Computed values

tetragonal TiZrPb2O6 (space group I4mm), -0.75% (001) biaxial strain by DFT-PBEsol -> strain normal to the (001) plane 1.163 %
monoclinic ZrGe3O8 (space group P2/m) by DFT (LDA) -> volume 10 Å³ per atom
hexagonal Y2La (space group P-6m2), [11-20] axis strained uniaxially by +1.2% by DFT-PBEsol -> volume 33 Å³ per atom
Cs2Se (space group P63/mmc), at 0.5 GPa by HSE06@PBE -> computed band gap 2.8 eV
orthorhombic Sn2GeSi (space group Pmm2), (001) plane strained biaxially by +2%, remaining dimensions unchanged by DFT-PBE -> energy relative to the unstrained cell 7.697 meV/atom, mean in-plane stress, positive in tension 2.005 GPa
hexagonal InB2As3 (space group P-6m2) by PBE+D3(BJ) -> density 5.477 g/cm³, mean distance to the nearest neighbour 2.170 Å, lattice constant a 3.411 Å, lattice constant c 21.74 Å, mean distance from the As site to its 3 nearest neighbours 2.242 Å
hexagonal WN2 (space group P6_3/mmc) by PBE0@PBE -> computed smallest direct gap 2.850 eV
cubic perovskite RuBaO3 by DFT (LDA) -> density of states within about 0.4 eV of the Fermi level 0.705 states/eV per atom, spin polarisation near the Fermi level 2.49 %, largest spin moment on one atom 1.025 μB
monoclinic MoWTi2Si4 (space group Pm), +2% (001) biaxial strain by SCAN -> density of states within about 0.2 eV of the Fermi level 0.389 states/eV per atom
hexagonal FeAuTe2 (space group P-6m2), at p = 2 GPa by DFT (LDA) -> volume 25 Å³ per atom
trigonal NbTaHfC3 (space group P3m1), [0001] axis strained uniaxially by -3% by DFT-PBE -> volume 11 Å³ per atom
cubic MnNiLa2S6 (space group Fm-3m) by PW91 -> magnetic moment 0.3 μB per atom
hexagonal PtFe (space group P-6m2), at p = 8 GPa by DFT (LDA) -> density of states within about 0.2 eV of the Fermi level 0.851 states/eV per atom, mean Fermi velocity 3.772 10⁵ m/s, spin polarisation near the Fermi level -16.61 %, largest spin moment on one atom 2.618 μB; vs lab value: PtFe (P4/mmm) at ambient pressure: ordered moment 2.8 μB (for Fe)
Sc3InAlN5 (space group R3m), -2% uniaxial strain along [1-100] by PET-OMat-S (machine-learned potential) -> volume 11 Å³ per atom
rhombohedral Sn2CdMgO6 (space group R3) by DFT-PBEsol -> lattice constant a 5.398 Å, lattice constant c 14.43 Å, density 6.434 g/cm³, mean distance to the nearest neighbour 2.071 Å, shortest distance from Sn to its first shell of neighbours 2.048 Å, longest distance from Sn to its first shell of neighbours 2.131 Å
NiCu2Al (space group P2/m), +3.6% biaxial strain in the (010) plane, other dimensions held by DFT-PBEsol -> density of states within about 0.2 eV of the Fermi level 0.463 states/eV per atom, mean Fermi velocity 5.215 10⁵ m/s, energy relative to the unstrained cell 30.68 meV/atom, mean in-plane stress, positive in tension 11.02 GPa
W2CoNi (space group Pmmm) by DFT-PBE -> volume 13 Å³ per atom
hcp Cu (space group P63/mmc), at 6 GPa by GFN1-xTB (tight binding) -> volume 13 Å³ per atom; vs lab value: Cu (Fm-3m) at ambient pressure: volume 11.79 Å³/atom (293 K, diffraction)
orthorhombic Zr2NbCN2 (space group Immm) by PET-OMat-S (machine-learned potential) -> formation energy -1.3 eV per atom
NbCrAlC (space group P63mc) by PET-OMat-S (machine-learned potential) -> bulk modulus 155 GPa
wurtzite CdS (space group P6_3mc), sheared by +6.75% between the [0001] and [1-100] axes by PBE+D3 -> computed smallest direct gap 1.006 eV; vs lab value: unstrained CdS (hexagonal, P63mc): band gap 2.53 eV
In5N2As3 (space group R3m), +0.8% uniaxial strain along [0001] by DFT-PBEsol -> volume 23 Å³ per atom
rhombohedral Fe3AsO7 (space group R3m) by PBE+U -> formation energy -1.7 eV per atom
MoSeTe (space group Pm) by DFT-r2SCAN (remark: doubtful: it includes the strain energy of another functional's geometry) -> formation energy -0.5 eV per atom
rhombohedral Sc2PbB2Se7 (space group R32) by DFT-r2SCAN (remark: doubtful) -> hole mass (harmonic mean over directions) 1.278 m_e
Cu6SnPb (space group Pmm2) by DFT-PBE -> density of states within about 0.2 eV of the Fermi level 0.271 states/eV per atom
trigonal V6PN2 (space group P-31m), sheared by +6.75% between the [11-20] and [1-100] axes by DFT-PBE -> density of states within about 0.2 eV of the Fermi level 0.745 states/eV per atom
MnN (space group P63mc), +2% biaxial strain in the (0001) plane by DFT-PBEsol -> strain normal to the (0001) plane -2.312 %
orthorhombic CoMgO2 (space group Pmmm) by AM05 -> largest spin moment on one atom 2.271 μB
rhombohedral VTi4CN4 (space group R3m) by GFN1-xTB (tight binding) -> volume 9 Å³ per atom
rhombohedral In3Au2Sb (space group R3m), -0.75% (0001) biaxial strain by DFT-PBEsol -> volume 24 Å³ per atom
tetragonal SnSi11 (space group P-4m2), +1% (001) biaxial strain by PET-OMat-S (machine-learned potential) (remark: without LO-TO splitting) -> highest zone-center phonon 486 cm⁻¹